When BaZrO3 [I4/mcm, no. 140] is calculated with optPBE-vdW, the cell volume per atom is 15.2 Å3/atom. When BaZrO3 (Pm-3m) is measured, the volume is 14.73 Å³/atom (diffraction).
We ran MGGAC on YAl2Ga2N5 [R3m, no. 160] and found that its harmonic average of the effective mass of holes over crystal directions is 0.767 m_e.
When Pt3Rh [Pm-3m, no. 221] (under 6 GPa) is calculated with DFT-LDA, the cell volume per atom is 14.1 Å3/atom.
When Na2CuAs [Cmcm] (-1% uniaxial strain along [001]) is calculated with r2SCAN meta-GGA, the strain-induced change in total energy is 0.344 meV/atom and the uniaxial stress (tension positive) is -0.539 GPa.
We ran SevenNet-l3i5 (machine-learned potential) on Zr6AgGa [Pm-3, no. 200] (remark: without LO-TO splitting) and found that its ω_max(Γ) is 194 cm^-1.
We ran DFT-LDA on Ga2SiTe [I-42d, no. 122] (uniaxial strain ∥ [001]: -2%) and found that its calculated lowest direct bandgap is 0.822 eV.
When Rb2ZrCl2I4 [C2/m, no. 12] ((001) in-plane biaxial strain of +1%) is calculated with GGA-PBEsol, the strain-induced change in total energy is 0.636 meV/atom and the average in-plane stress (σ_xx + σ_yy)/2 (tensile > 0) is 0.268 GPa.
We ran r2SCAN meta-GGA on Nb4Ge3Sn [Pm] and found that its density of electronic states g(E) within roughly 0.2 eV on either side of the Fermi level is 0.613 states/eV per atom.